DFT results

Task: estimate the DFT-r2SCAN result for chalcopyrite AGSe (remark: without LO-TO splitting).
Answer: highest-frequency Γ mode without LO–TO splitting 240 1/cm
As measured, it has a highest zone-centre phonon of 252 cm⁻¹ (by infrared spectroscopy).

Task: estimate the r2SCAN+rVV10 result for ordered BaTe$_{0.5}$Se$_{2.5}$ (space group #8) (remark: without LO-TO splitting).
Answer: highest-frequency Γ mode without LO–TO splitting 226 1/cm

Q: What does DFT-r2SCAN give for ClCuO$_{2}$Sr$_{2}$ (space group #166) (remark: without LO-TO splitting)?
A: The highest-frequency Γ mode without LO–TO splitting is 648 1/cm.

Task: estimate the r2SCAN+rVV10 result for MnH₂C₆O₄S (space group C2/c, No. 15) (remark: without LO-TO splitting).
Answer: highest-frequency Γ mode without LO–TO splitting 3240 1/cm

Task: estimate the r2SCAN+rVV10 result for tantalum tetratelluride (space group #124) (remark: has imaginary modes; without LO-TO splitting).
Answer: highest-frequency Γ mode without LO–TO splitting 179 1/cm

Task: estimate the r2SCAN+U result for post-perovskite iron(III) oxide (space group #63) (remark: without LO-TO splitting).
Answer: highest-frequency Γ mode without LO–TO splitting 625 1/cm
In the lab, Fe2O3 (corundum-type alpha, R-3c) shows a highest zone-centre phonon of 614 cm⁻¹ (powder, Raman).

Q: What does DFT-r2SCAN give for F$_{16}$Ga$_{2}$Sr$_{5}$ (space group #68) (remark: without LO-TO splitting)?
A: The highest-frequency Γ mode without LO–TO splitting is 585 1/cm.

Task: estimate the r2SCAN+rVV10 result for CaS$_{4}$SiSn (space group #11) (remark: has imaginary modes; without LO-TO splitting).
Answer: highest-frequency Γ mode without LO–TO splitting 569 1/cm

Q: What does r2SCAN+rVV10 give for CaLaPTe (space group #160) (remark: without LO-TO splitting)?
A: The highest-frequency Γ mode without LO–TO splitting is 239 1/cm.

Q: What does DFT-r2SCAN give for ordered AgGaTe$_{0.5}$S$_{1.5}$ (space group #5) (remark: without LO-TO splitting)?
A: The highest-frequency Γ mode without LO–TO splitting is 343 1/cm.

Task: estimate the DFT-r2SCAN result for hafnia (space group #31) (remark: without LO-TO splitting).
Answer: highest-frequency Γ mode without LO–TO splitting 691 1/cm
In experiments on HfO2 (P21/c), the highest zone-centre phonon is 773 cm⁻¹ (Raman scattering).

Q: What does DFT-r2SCAN give for CuInHfS3 (space group Cmcm) (remark: without LO-TO splitting)?
A: The highest-frequency Γ mode without LO–TO splitting is 347 1/cm.

Task: estimate the DFT-r2SCAN result for Ni$_{3}$Sb$_{4}$Zr$_{3}$ (space group #220) (remark: without LO-TO splitting).
Answer: highest-frequency Γ mode without LO–TO splitting 273 1/cm

Q: What does r2SCAN+rVV10 give for BaTeS3 (space group Pnma) (remark: without LO-TO splitting)?
A: The highest-frequency Γ mode without LO–TO splitting is 371 1/cm.

Task: estimate the DFT-r2SCAN result for K3VO4 (space group I-42m) (remark: without LO-TO splitting).
Answer: highest-frequency Γ mode without LO–TO splitting 829 1/cm

Task: estimate the r2SCAN+U result for layered LiCoO2 (space group R-3m) (remark: without LO-TO splitting).
Answer: highest-frequency Γ mode without LO–TO splitting 616 1/cm
Measurements on it find a highest zone-centre phonon of 595 cm⁻¹ (rhombohedral layered, Raman spectroscopy).

Task: estimate the DFT-r2SCAN result for ordered CuIn$_{0.5}$Ga$_{0.5}$S$_{2}$ (space group #121) (remark: without LO-TO splitting).
Answer: highest-frequency Γ mode without LO–TO splitting 361 1/cm

Q: What does DFT-r2SCAN give for C16 NiZr$_{2}$ (remark: without LO-TO splitting)?
A: The highest-frequency Γ mode without LO–TO splitting is 207 1/cm.

Q: What does DFT-r2SCAN give for MoN$_{4}$Zn$_{3}$ (space group #31) (remark: without LO-TO splitting)?
A: The highest-frequency Γ mode without LO–TO splitting is 848 1/cm.

Task: estimate the DFT-r2SCAN result for alumotantite (aluminium tantalate) (remark: without LO-TO splitting).
Answer: highest-frequency Γ mode without LO–TO splitting 870 1/cm

Q: What does DFT-r2SCAN give for K2Cu2GeS4 (space group P2/c) (remark: without LO-TO splitting)?
A: The highest-frequency Γ mode without LO–TO splitting is 394 1/cm.

Q: What does DFT-r2SCAN give for FInO$_{4}$Se (space group #12) (remark: has imaginary modes; without LO-TO splitting)?
A: The highest-frequency Γ mode without LO–TO splitting is 946 1/cm.

Q: What does DFT-r2SCAN give for Ag3SbS4 (space group Pmn21) (remark: without LO-TO splitting)?
A: The highest-frequency Γ mode without LO–TO splitting is 353 1/cm.

Task: estimate the DFT-r2SCAN result for SrAl2Si2O8 (space group C2/c) (remark: without LO-TO splitting).
Answer: highest-frequency Γ mode without LO–TO splitting 1102 1/cm